Computed values

ordered Sn0.5Si0.5O2 in F-43m by DFT-PBEsol -> static dielectric constant κ 4
MgSnAs2 in P3m1 by PET-OMAD-S (machine-learned potential) -> G_VRH 16.56 GPa, Hill Young's modulus EH 44.21 GPa, elastic modulus C11 73.28 GPa, elastic modulus C12 44.55 GPa, elastic modulus C13 25.10 GPa, elastic modulus C33 68.73 GPa
Sn2Ge3SiN8 in Pm, -1% biaxial strain in the (001) plane by DFT-PBE -> calculated minimum direct energy gap 1.234 eV
Si8C5Ge3 in Cm, -1.2% uniaxial strain along [001] by DFT-r2SCAN -> longest Ge–neighbour distance in the first coordination sphere 2.330 angstrom, avg. transverse strain εT 0.303 %
Hf2CN in P-3m1 by DFT-r2SCAN -> mean density of states in a window of roughly ±0.2 eV centred on EF 0.267 states/eV per atom, avg. Fermi velocity vF 5.889 10⁵ m/s
NaCrSe2 in R-3m by DFT (LDA) -> total magnetic moment per atom 0.7 μB/atom; vs experimental value: saturation moment per atom = 0.75 μB (single crystal, in a saturating field, 2 K, SQUID magnetometry)
Hf3AlN in Cmcm, +2.25% biaxial strain in the (001) plane by DFT-PBE -> longest N–neighbour distance in the first coordination sphere 2.276 angstrom, strain component in the direction normal to (001) -1.571 %
NbSSe in P3m1, +1.6% biaxial strain in the (0001) plane by PBE+D3(BJ) (remark: doubtful) -> mean density of states in a window of roughly ±0.4 eV centred on EF 0.713 states/eV per atom
ordered Sc0.8Ga0.2N in C2/m, -1% biaxial strain in the (100) plane by DFT-PBE -> unit cell dimension a 10.47 angstrom, lattice parameter b 3.135 angstrom, unit-cell edge length c 7.661 angstrom, mass density 4.793 g/cc, mean NN distance 2.200 angstrom, min. Ga–1NN distance 2.175 angstrom
ordered Ge0.25Si0.75O2 in Immm, at 4 GPa by MACE-MPA-0 (machine-learned potential) (remark: without LO-TO splitting) -> highest-frequency Γ mode without LO–TO splitting 914 cm^-1
HfN in P63/mmc, at 15 GPa by LAK -> mean density of states in a window of roughly ±0.2 eV centred on EF 0.236 states/eV per atom
WS2 in P63/mmc, +2.4% biaxial strain in the (0001) plane, other dimensions held by DFT (LDA) -> lowest ω_opt(Γ) (< 0 if imaginary) 27.62 cm^-1
Ga5AlN5P in Cm, +1% uniaxial strain along [010], other dimensions held by DFT (LDA) -> calculated electronic band gap 0.0 eV
SnO2 in P3121 by PBEsol0 -> calculated minimum direct energy gap 3.989 eV; vs experimental value: SnO2 (P42/mnm): band gap = 3.54 eV
Ge8Si7C in Cm by PET-OMat-S (machine-learned potential) (remark: without LO-TO splitting) -> highest-frequency Γ mode without LO–TO splitting 652 cm^-1
InGaSSe, two-dimensional structure, +1.5% biaxial strain in its plane by DFT-PBE -> total energy per atom referenced to zero strain 2.869 meV/atom, avg. in-plane σ2D (tension > 0) 1.070 N/m
Sn2PbSi in R3m, -2% uniaxial strain along [0001] by DFT-r2SCAN -> calculated electronic band gap 0.0 eV
Zn6S5Se in P3m1, -1% biaxial strain in the (0001) plane by Stillinger-Weber (force field) -> average volume per atom 20 A^3/atom
tetragonal HfO2, +0.75% biaxial strain in the (001) plane by SevenNet-0+D3(BJ) (machine-learned potential) -> total energy per atom referenced to zero strain 2.141 meV/atom, half-trace of the in-plane stress tensor (compression negative) 4.145 GPa
Pb2ZrHfO6 in Amm2 by DFT-PBEsol -> average volume per atom 14 A^3/atom
ordered GaSb0.2As0.8 in R3m by DFT-PBE -> mass density 5.111 g/cc, mean NN distance 2.505 angstrom, unit cell dimension a 4.136 angstrom, unit-cell edge length c 50.67 angstrom, mean Sb-site bond distance (CN = 4) 2.621 angstrom
Cd4MnSe5 in R3m, at 2 GPa by revPBE -> max. atomic spin moment ms 4.697 μB
1T-NbSe2 in P-3m1, -2% biaxial strain in the (0001) plane by rev-vdW-DF2 (remark: without LO-TO splitting) -> highest-frequency Γ mode without LO–TO splitting 309 cm^-1
VHf2S2Se4 in C2/m by PBE+D3(BJ) (remark: doubtful: a missing or small moment may come from starting with too little spin, or none) -> mean density of states in a window of roughly ±0.2 eV centred on EF 0.576 states/eV per atom